| formula | space group | case | theory | result | experiment |
|---|---|---|---|---|---|
| orthorhombic Ti3MoSi2 | Fmm2, no. 42 | +1% uniaxial strain along [010] | MS-B86bl | calculated bandgap 0.0 eV | - |
| hexagonal LiO | P6_3/mmc, no. 194 | +4.5% shear strain between [0001] and [11-20] | MVS | calculated bandgap 2.8 eV | unstrained LiO (P63/mmc): optical gap = 3.0 eV (powder, 295 K, UV/Vis diffuse reflectance) |
| Sn2Sc2Te5 | P-3m1 | - | r²SCAN+rVV10 | lowest zone-center optical phonon frequency (negative if imaginary) 34.06 cm^-1 | - |
| orthorhombic Li2TlCl3 | Immm, no. 71 | - | r²SCAN | effective mass of electrons 0.56 m0 | - |